First-principles data

The (11-20) face of wurtzite GaP (P6₃mc, #186) (3.8 Å thin film) was studied in DFT (PBEsol), where its computed band gap equals 1.9 eV. Experiment gives GaP (P63mc) a band gap of 2.19 eV (nanostructure, film, 10 K, photoluminescence excitation).
NdAuSb₂ (P4/nmm, #129) was studied in hybrid DFT (HSE06), where its computed band gap equals 0.0 eV.
The (010) face of InAl₄As₃Sb₂ (Cm, #8) (4.2 Å thin film) was studied in HSE12, where its computed band gap equals 2.5 eV.
The (100) face of Co₂Pt₂Ni₇ (C2/m, #12) (11.4 Å thin film) was studied in DFT (r2SCAN), where its computed band gap equals 0.0 eV.
Within BLYP, the (100) face of W₂IrRh (I4/mmm, #139) (7.7 Å thin film) is found to have a computed band gap of 0.0 eV.
The (110) surface of Pt2AuZn3 (P4/mmm) (6.0 Å film) was studied in hybrid DFT (HSE06), where its computed band gap equals 0.0 eV.
MgSbTe₂Br (C2/m, #12) was studied in DFT (r2SCAN), where its computed band gap equals 1.5 eV.
Within HSE06+D3, a sheet of RhSbSe4 (C2/m) (2 layers) is found to have a computed band gap of 1.3 eV.
Within hybrid DFT (HSE06), the (110) face of Zr₂PdAl (P4/mmm, #123) (8.5 Å thin film) is found to have a computed band gap of 0.0 eV.
Within HSE12, a (10-10) film of BaRh2In (about 12 Å thick (on the ordered crystal's own axes), with Co for the outermost Rh) is found to have a computed band gap of 0.0 eV.
The (010) face of Y₂Rh₂In (Immm, #71) (8.7 Å thin film) was studied in hybrid DFT (HSE06), where its computed band gap equals 0.0 eV.
Within HISS, the (010) surface of PbSnSTe (Cm) (6.4 Å film) is found to have a computed band gap of 1.0 eV.
Within HISS, vacancy-ordered double perovskite Rb2SnCl6 (Fm-3m) is found to have a computed band gap of 4.9 eV. Experiment gives it an optical gap of 4.42 eV (powder, diffuse reflectance).
Within hybrid DFT (HSE06), a (010)-oriented film of CaIr₂B₂ (approx. thickness 9 Å, Gd instead of the outermost Ca) is found to have a computed band gap of 0.0 eV.
A (110) film of CaPdBi (about 7 Å thick) was studied in DFT (LDA), where its computed band gap equals 0.0 eV.
Within hybrid DFT (HSE06), the (10-11) face of YCr₆Ge₆ (P6/mmm, #191) (3.9 Å thin film) is found to have a computed band gap of 0.0 eV. Measurements on bulk YCr6Ge6 (P6/mmm) find a band gap of 0 eV (a metal, no gap).
Within hybrid DFT (HSE06), the (100) face of Fe₂Ir (C2/m, #12) (4.2 Å thin film) is found to have a computed band gap of 0.0 eV.
Within hybrid DFT (HSE06), Mn2FeNi (Cm) is found to have a computed band gap of 0.0 eV.
The (101) face of MgZr₂Ir₃ (P4/mmm, #123) (12.4 Å thin film) was studied in hybrid DFT (HSE06), where its computed band gap equals 0.0 eV.
Within DFT (PBEsol), the (11-20) face of Pb₄CdSTe₄ (R-3m, #166) (6.6 Å thin film) is found to have a computed band gap of 0.2 eV.
The (100) face of BaSrMg₂Bi₄ (I4mm, #107) (11.6 Å thin film) was studied in DFT (r2SCAN), where its computed band gap equals 0.0 eV.
WGe2 (I4/mmm) was studied in DFT (PBEsol), where its computed band gap equals 0.0 eV.
The (11-20) surface of YNi4ZnSn2 (R-3m) (10.5 Å film) was studied in DFT (r2SCAN), where its computed band gap equals 0.0 eV.
Within rVV10, a 2D sheet of Si₂Te (Cmcm, #63) (layer count 3) is found to have a computed band gap of 0.0 eV.